Crystal, Space group, Functional, Remark, Result, observed
In₅Ag, P4/mmm, DFT-HSE06, -, ΔEf 0.00 eV atom⁻¹, -
YTaO4, Cmc21, DFT-PBEsol, without LO-TO splitting, highest-frequency Γ mode without LO–TO splitting 887 cm⁻¹, "YTaO4 (C2/c): highest zone-centre phonon = 825 cm⁻¹ (powder, Raman at room temperature)"
Zn₂Ru₆SiGe₃, I4mm, MACE-MPA-0 (machine-learned potential), -, incompressibility 203 GPa, -
Cu₂NiLa, R3̄m, DFT-PBEsol, -, ΔEf -0.12 eV atom⁻¹, -